First-principles data

[PBE0@PBE] wolframite-type magnesium tungsten oxide (#13): computed direct band gap = 5.921 eV [measured: band gap = 4.06 eV (wolframite, direct, optical absorption)]
[PBEsol] Cs3BAs2 (C2/c), (110) surface, 6.7 Å film: computed direct band gap = 1.222 eV
[HSE06+D3] PoHgSe₂ (#12), ultrathin sheet, 2-layer-thick film: computed direct band gap = 1.339 eV, directionally averaged hole effective mass (harmonic mean) = 0.391 m₀
[HISS] MgMoO4 (C2/c), sheet, 1 layer: computed direct band gap = 5.648 eV [measured: bulk MgMoO4 (C2/m): band gap = 4.97 eV (single crystal, optical absorption edge)]